ScGa3S6 [P-31c]; r²SCAN, Reuss's bound at 300 K; r2SCAN Reuss-averaged bulk modulus at room temperature 13.9 GPa
radium indium oxide (RaInO3) [Pm-3m]; r²SCAN, Reuss's bound at 300 K; r2SCAN Reuss-averaged bulk modulus at room temperature 106.0 GPa
HoTm6S8 [Fm-3m]; r²SCAN, Reuss's bound at 300 K; r2SCAN Reuss-averaged bulk modulus at room temperature 90.5 GPa
sodium carbide (NaC3) [P-3m1]; r²SCAN+rVV10, Reuss's bound at 300 K; r2SCAN Reuss-averaged bulk modulus at room temperature 25.2 GPa
CuBe3AlO5 [R3m]; r²SCAN, Reuss's bound at 300 K; r2SCAN Reuss-averaged bulk modulus at room temperature 199.0 GPa
YBO3 [R-3c]; r²SCAN, Reuss's bound at 300 K; r2SCAN Reuss-averaged bulk modulus at room temperature 139.3 GPa; vs measured: YBO3 (monoclinic pseudo-vaterite, C2/c): bulk modulus = 164 GPa (high-pressure powder XRD)
YAl(BO3)2 [R-3]; r²SCAN, Reuss's bound at 300 K; r2SCAN Reuss-averaged bulk modulus at room temperature 170.0 GPa
TbReCo [Cmcm]; r²SCAN, Reuss's bound at 300 K; r2SCAN Reuss-averaged bulk modulus at room temperature 137.3 GPa
Ru-Rh-Be-Al compound RuRh3Be16Al4 [P3m1]; r²SCAN, Reuss's bound at 300 K; r2SCAN Reuss-averaged bulk modulus at room temperature 164.8 GPa
Lu5Zr3Co16 [P-43m]; r²SCAN, Reuss's bound at 300 K; r2SCAN Reuss-averaged bulk modulus at room temperature 132.6 GPa
scandium iridium oxide (Sc6IrO12) [R-3]; r²SCAN, Reuss's bound at 300 K; r2SCAN Reuss-averaged bulk modulus at room temperature 171.2 GPa
Nb-Co compound NbCo [Pm-3m]; r²SCAN, Reuss's bound at 300 K; r2SCAN Reuss-averaged bulk modulus at room temperature 191.9 GPa
In4SbAs3 [P-43m]; r²SCAN+rVV10, Reuss's bound at 300 K; r2SCAN Reuss-averaged bulk modulus at room temperature 54.6 GPa
B21O24N5 [R32]; r²SCAN, Reuss's bound at 300 K; r2SCAN Reuss-averaged bulk modulus at room temperature 2.1 GPa
Al3BS6 [P6_3]; r²SCAN, Reuss's bound at 300 K; r2SCAN Reuss-averaged bulk modulus at room temperature 31.7 GPa
La-Ni-Os compound La2NiOs3 [R-3m]; r²SCAN, Reuss's bound at 300 K; r2SCAN Reuss-averaged bulk modulus at room temperature 156.8 GPa